Computed values

| compound | symmetry | system | theory | result | expt. |
|---|---|---|---|---|---|
| BaPdO2 | No. 123 | - | r²SCAN | theoretical energy gap 0.00 eV | - |
| YBiO2(TeO3) | No. 8 | - | r²SCAN | atomic volume 15.3 Å³/atom | - |
| LiSrFe4Si4 | No. 123 | - | r²SCAN | maximum magnetic moment on an individual atom 1.96 Bohr magnetons; magnetization 0.52 T; magnitude of the spin polarisation P at the Fermi energy 46 %; ferromagnetic stabilization energy relative to the lowest competing magnetic order 5.8 meV per magnetic atom | - |
| MnCrS2 | No. 59 | - | r²SCAN | density ρ 4.25 g/cc; energy above the convex hull of competing phases 72 meV per atom; energy of cohesion 4.10 eV/atom; density of states at the Fermi level 0.51 per eV per atom | - |
| Cs2SeI6 | No. 225 | - | G0W0 with spin-orbit coupling | theoretical energy gap 1.58 eV | - |
| Li5TlB4 | Pmm2 | - | isotropic Eliashberg theory in r2SCAN | isotropic Eliashberg T_c (r2SCAN) 2.7 K | - |
| ZnUO4 | No. 166 | temperature: 600, doping: 20 | r2SCAN's bands with HSE06's correction to the gap (with spin-orbit coupling) | theoretical E_g with SOC (negative values indicate band overlap) 3.70 eV | - |
| TaC | No. 166 | - | r²SCAN | atomic volume 11.1 Å³/atom | TaC (Fm-3m): volume 11.04 Å³/atom (diffraction) |
| La4NiN4 | No. 139 | element: Ni | r2SCAN, with a core hole | average Ni 2p3/2 binding energy (core-hole method) 852.06 eV; range of Ni 2p3/2 core-level binding energies across sites 0.00 eV | - |
| Li2PtN2 | No. 164 | - | HSE06, on the structure from r2SCAN+rVV10, of the electrons alone | refractive index from the HSE06 hybrid functional 2.958; optical birefringence from the HSE06 hybrid functional 1.020 | - |
| TiSnO4 | No. 35 | - | an optimally tuned hybrid with spin-orbit coupling | theoretical energy gap 3.94 eV | - |
| RbPt4Ge3 | No. 123 | - | r²SCAN | atomic volume 21.1 Å³/atom | - |
| wurtzite InP | P63mc | - | a calculation of effective masses (r2SCAN on HSE06+D3's structure, without spin-orbit coupling) | direction-averaged hole mass 0.69 m_e; DOS effective mass of electrons m_de 0.10 m_e; lightest principal electron mass 0.09 m_e; electron effective mass in the heaviest direction 0.11 m_e; energy separation to the next conduction band at the CBM 0.30 eV; DOS effective mass m_d* for holes 1.08 m_e | InP (P63mc): hole mass 0.81 m_e (nanostructure, along c, magneto-photoluminescence up to 29 T), electron mass 0.078 m_e (nanostructure, along c, magneto-photoluminescence up to 29 T) |
| ordered TiW0.5Mo1.5Re2 | No. 166 | - | r²SCAN | ⟨σ_abs⟩/V over the 700–1350 nm band for a small sphere in H₂O 3.5 μm² per μm³; ⟨σ_abs⟩/V over the 400–700 nm band for a small sphere in H₂O 9.4 μm² per μm³ | - |
| stibnite (Sb2S3) | Pnma | - | r2SCAN, of the electrons alone, at long wavelengths | n_max − n_min 0.911; refractive index (RI) 3.272 | size of the birefringence 0.22 (stibnite, single crystal, at 656 nm, difference of two measured principal indices), refractive index 4.49 (stibnite, single crystal, at 589 nm, smaller of two measured principal indices) |
| ThZr(CN2)N2 | No. 99 | - | HSE06 | theoretical minimum direct energy gap 3.59 eV | - |
| LiCo2O4H | No. 164 | - | r²SCAN | net magnetic moment μ 0.00 μ_B/atom | - |
| KMo2ReTe3 | No. 11 | - | r2SCAN+rVV10 | E_f -0.44 eV/atom | - |
| PbSnSe2 | No. 166 | - | HSE06 | theoretical energy gap 0.13 eV | - |
| Pt2Cu2H | No. 227 | - | r2SCAN, intrinsic part, bands filled at 300 K | σ_SH (r2SCAN) 722 ħ/e S/cm; SHC for spin along the spin-current direction (r2SCAN) 0 ħ/e S/cm | - |
| Cs2ZrO3 | No. 63 | - | r²SCAN | density ρ 5.15 g/cc; energy above the convex hull of competing phases -70 meV per atom; energy of cohesion 5.26 eV/atom | density 5.2 g/cm³ (orthorhombic, theoretical (X-ray) density) |
| Si2O(PO4)2 | No. 148 | - | r²SCAN | atomic volume 12.8 Å³/atom | - |
| Cs4Au2BiP | No. 38 | - | HSE06 | theoretical minimum direct energy gap 1.71 eV | - |
| YOs3B2 | No. 191 | - | r²SCAN | atomic volume 13.3 Å³/atom | - |
| Na4SrAs2 | No. 166 | start: r²SCAN | G0W0 from r2SCAN | G0W0-corrected r2SCAN minimum direct band gap 1.60 eV; energy difference between the lowest direct and fundamental quasiparticle gaps (G₀W₀, r²SCAN starting point) 0.03 eV | - |
| BaPb2HfO6 | No. 146 | - | HSE06 | atomic volume 14.9 Å³/atom | - |
| HgIn2SiTe4 | No. 121 | - | HSE06 | theoretical minimum direct energy gap 0.18 eV | - |
| SrCu2Ga | No. 166 | - | r²SCAN | optical transmission window width above the lowest-energy plasmon 0.00 eV; width of the energy window where the principal components of Re ε differ in sign 0.47 eV; C*_ab 12; color coordinate L* 81; a* 8; CIELAB b* 8 | - |
| Li2HgSBr2 | No. 36 | - | r2SCAN+rVV10 | highest piezoelectric coupling k² for thickness-longitudinal vibration 3.9 %; highest longitudinal piezoelectric charge constant 9.1 pC/N; maximum longitudinal piezoelectric stress coefficient 0.38 C/m²; maximum e31,f 0.20 C/m²; maximum piezoelectric voltage constant g_33 109.5 mV m/N; maximum piezoelectric energy-harvesting FOM (e31,f)²/(ε_0ε_r) 0.7 GPa | - |
| RbI2Br | No. 8 | - | r2SCAN+rVV10 | density ρ 4.05 g/cc; energy of cohesion 2.26 eV/atom | - |
| Na2NiSe2 | No. 36 | gap: own, wavelength: 589, thickness: 500 | r2SCAN with independent particles and r2SCAN's gap | independent-particle electronic dielectric constant 7.96 | - |
| NaPaO3 | R-3 | - | r²SCAN | net magnetic moment μ 0.00 μ_B/atom | - |